Calculated properties

Si₃Sn (P4̄m2) by HSE06 hybrid DFT → calculated smallest direct gap 1.028 eV
CaP₂Zn₂ (P3̄m1) by r2SCAN meta-GGA → calculated smallest direct gap 1.436 eV
rock-salt indium(III) nitride (Fm3̄m) by PET-OMAD-S (machine-learned potential) → shear modulus (Hill average) 99.70 GPa, Young's modulus (Hill average) 250.7 GPa, elastic constant C11 270.6 GPa, elastic constant C12 122.7 GPa, elastic constant C44 121.8 GPa, highest zone-centre vibration of the computed cell 489.8 cm⁻¹
hexagonal titanium diboride by r2SCAN meta-GGA → resistivity times mean free path, ρλ (along c) 26.36 10⁻¹⁶ Ω m²
Al₂TaZr (P4/mmm) by DFT-LDA → volume 17.1 Å³/atom
AlCuTi₂ (P4/mmm) by GGA-PBEsol → lattice constant a 2.798 Å, lattice constant c 7.520 Å, density 5.253 g/cm³, mean distance to the nearest neighbour 2.696 Å
AuGeLa (P6₃mc), +0.75% biaxial strain in the (0001) plane by GGA-PBE (remark: doubtful) → density of states within about 0.2 eV of the Fermi level 0.117 states/eV per atom
Al₂Nb₃W₃ (R32) by rev-vdW-DF2 → calculated band gap 0.00 eV
SrCuP (P63/mmc) by GGA-PBEsol → volume 20.1 Å³/atom
B₈HfNb₃ (P6/mmm) by GGA-PBEsol (remark: doubtful) → energy of mixing from HfB2 and NbB2 in the P6/mmm structure 2.208 meV/atom
beta-cristobalite silicon dioxide (I4̄2d) by GGA-PBEsol → mean electron mass 0.55 m_e; vs experimental value: SiO2 (amorphous): electron mass = 0.5 m_e (film, tunnelling effective mass, thermally grown thin oxide, Fowler-Nordheim tunnelling)
CdMgSe₂ (P3m1), on the lattice of MgZnSe2 by mBJ → hole mass (harmonic mean over directions) 0.546 m_e
zinc-blende boron monophosphide, +2.4% uniaxial strain along [001], other dimensions held by PBE+D3(BJ) → hole mass (harmonic mean over directions) 0.280 m_e, energy relative to the unstrained cell 7.086 meV/atom, uniaxial stress, positive in tension 8.256 GPa
rock-salt titanium monocarbide, at 12 GPa by PET-OMAD-S (machine-learned potential) (remark: without LO-TO splitting) → top optical phonon 546 cm-1
Cl₇FSr₄ (P4̄3m) by GGA-PBEsol → mean electron mass 0.42 m_e
aluminium arsenide (AlAs), +1.5% uniaxial strain along [110] by GFN1-xTB (tight binding) → energy relative to the unstrained cell 1.086 meV/atom, uniaxial stress, positive in tension 1.071 GPa
AsGa₂P (R3̄m) by DFT-LDA → energy of formation -0.06 eV/atom
erlichmanite (osmium(IV) sulfide) by PET-OMAD-S (machine-learned potential) → shear modulus (Hill average) 126.0 GPa, Young's modulus (Hill average) 311.7 GPa, elastic constant C11 429.2 GPa, elastic constant C12 81.54 GPa, elastic constant C44 101.4 GPa, Poisson's ratio (Hill average) 0.237
N₂TiZr (P6̄m2) by GGA-PBEsol → volume 10.6 Å³/atom
2H-copper indium oxide (P6₃/mmc) by PET-OMAD-S (machine-learned potential) → volume 13.7 Å³/atom; vs experimental value: CuInO2 (R-3m): volume = 13.60 Å³/atom (diffraction)
rock-salt magnesium sulphide, +2% biaxial strain in the (001) plane, other dimensions held by HSE06@PBE → calculated band gap 3.71 eV
zinc(II) selenide (ZnSe), +2% biaxial strain in the (001) plane by r2SCAN meta-GGA → energy relative to the unstrained cell 4.591 meV/atom, mean in-plane stress, positive in tension 1.532 GPa
rutile germanium oxide, +4.5% biaxial strain in the (100) plane by rigid-ion Morse (force field) → volume 9.9 Å³/atom; vs experimental value: unstrained GeO2 (P42/mnm): volume = 9.26 Å³/atom (diffraction)
potassium metal (K) (Im3̄m) by DFT-LDA → density of states within about 0.4 eV of the Fermi level 0.727 states/eV per atom